Simulation summary

NbSrAsS₆ in P312
functional: SevenNet-0 (machine-learned potential)
Voigt–Reuss–Hill shear modulus: 9.06 GPa
Hill-averaged Young's modulus: 25.31 GPa
single-crystal elastic constant C11: 69.62 GPa
single-crystal elastic constant C12: 43.94 GPa
single-crystal elastic constant C13: 28.43 GPa
single-crystal elastic constant C33: 44.73 GPa

zirconium titanium chloride ZrTiCl₈ in P2
functional: r²SCAN+D3(BJ)
remark: doubtful
effective mass of electrons: 5.64 m_e

ZnRh2O4 in Fd-3m, -1% biaxial strain in the (001) plane
functional: CHGNet 0.3.0 (machine-learned potential)
volume: 11 Å3/atom
experiment: unstrained ZnRh2O4 (Fd-3m): volume 11.12 Å³/atom (diffraction)

YSc2N3 in I4/mmm, -2.25% biaxial strain in the (110) plane
functional: PBEsol
strain perpendicular to the (110) plane: 1.158 %

strontium ruthenium chromium oxide Sr₃Ru₂CrO₉ in Cmcm
functional: r²SCAN
magnetic moment: 0.0 μB per atom

magnesium cadmium telluride Mg₂Cd₃Te₅ in R3m, +2% uniaxial strain along [0001]
functional: PET-MAD-S 1.6 (machine-learned potential)
volume: 35 Å3/atom

Zn₃CdS₂Se₂ in R3m, +2.4% biaxial strain in the (11-20) plane
functional: r²SCAN
strain perpendicular to the (11-20) plane: -1.803 %

fluorite-type Ga₂Au
functional: revPBE
N(E) within ~0.2 eV of E_F: 0.306 states/eV per atom
average Fermi velocity: 11.19 10⁵ m/s

Sn₃HfSe₆S₂, 2D slab
functional: PBE
ionization potential (IP): 5.9 eV

Zn3CoBr8, sheet
functional: LDA
highest spin magnetic moment among all atomic sites: 2.417 μ_B

hafnium titanium oxide Hf₃TiO₈ in Cmmm
functional: PBEsol
effective mass of electrons: 1.30 m_e

GeSiS₂Se₂ in P1, P1 order with 58% unlike pairs
functional: LDA
energy relative to the C2 ordering with 67% unlike pairs: 1.128 meV per atom

RuNi5Cu2Al8 in Cmmm
functional: PET-OMat-S (machine-learned potential)
wavenumber of the lowest-lying optical phonon at the Brillouin zone centre (negative if imaginary): 46.22 1/cm

SnGe₂Si₃N₈ in C2
functional: PBEsol
effective mass of electrons: 0.31 m_e

intermetallic Pt₆AgIn in P4/mmm
functional: SCAN
N(E) within ~0.2 eV of E_F: 0.881 states/eV per atom

Ge₅SiN₈ in R-3m, -1.2% uniaxial strain along [1-100]
functional: rSCAN
effective mass of electrons: 0.37 m_e

silver indium diselenide in I4₁/amd
functional: r²SCAN
volume: 23 Å3/atom
experiment: AgInSe2 (I-42d): volume 27.27 Å³/atom (diffraction)

magnesium zinc oxide Mg₃ZnO₄ in Pm-3m
functional: HSE06
theoretical minimum direct band gap: 5.224 eV

β-Si3N4 in P63/m, +2.4% uniaxial strain along [0001], other dimensions held
functional: PBE+D3(BJ)
theoretical E_gap: 3.6 eV
experiment: unstrained Si3N4 (amorphous): band gap 5.0 eV (298 K)

wurtzite magnesia in P6₃mc
functional: PET-OMat-S (machine-learned potential)
volume: 12 Å3/atom
experiment: MgO (Fm-3m): volume 9.35 Å³/atom (300 K, diffraction)

calcium zinc cadmium oxide CaZn₂CdO₄ in Pm
functional: PBE
ΔH_f: -1.7 eV atom⁻¹

MgNaBO₃ in C2/c
functional: MACE-MPA-0 (machine-learned potential)
volume: 10 Å3/atom
experiment: volume 10.02 Å³/atom (295 K, diffraction)

Hf₂Se₃S, 2D slab, -0.8% uniaxial strain along a shortest lattice vector
functional: PBE
conduction band minimum below the vacuum level: 5.0 eV

Al₄SbAs₃ in P-43m
functional: MACE-MPA-0+D3(BJ) (machine-learned potential)
wavenumber of the lowest-lying optical phonon at the Brillouin zone centre (negative if imaginary): 83.96 1/cm

InSbSeTe₂ in R3m, +1.5% uniaxial strain along [1-100], other dimensions held
functional: LDA
energy relative to the unstrained structure: 1.656 meV per atom
uniaxial stress (tension positive): 1.216 GPa

lithium calcium nitride Li₄CaN₂ in I4₁/amd
functional: PBE
effective mass of electrons: 0.31 m_e

sodium vanadium oxide Na₂VO₃ in Cmc2₁, on the lattice of Na2SiO3
functional: PBEsol
highest spin magnetic moment among all atomic sites: 0.877 μ_B

theta-aluminum oxide in C2/m, +0.8% biaxial strain in the (001) plane
functional: LDA
hole effective mass m_h* harmonically averaged over directions: 3.912 m_e

titanium germanide Ti₅Ge₃ in P6₃/mcm, -3% biaxial strain in the (11-20) plane
functional: MACE-MPA-0 (machine-learned potential)
energy relative to the unstrained structure: 21.84 meV per atom
average in-plane normal stress (+ tensile, − compressive): -7.584 GPa

β-quartz silicon dioxide, -2% biaxial strain in the (0001) plane
functional: PBE+D3(BJ)
volume: 14 Å3/atom
experiment: unstrained SiO2 (P6222): volume 13.23 Å³/atom (diffraction)

C-type yttria, -3% biaxial strain in the (001) plane
functional: PET-OMAD-S (machine-learned potential)
volume: 14 Å3/atom
experiment: unstrained Y2O3 (Ia-3): volume 15.07 Å³/atom (298 K, diffraction)

rock-salt GaAs in Fm-3m
functional: PBE+D3(BJ)
N(E) within ~0.2 eV of E_F: 0.549 states/eV per atom
average Fermi velocity: 9.668 10⁵ m/s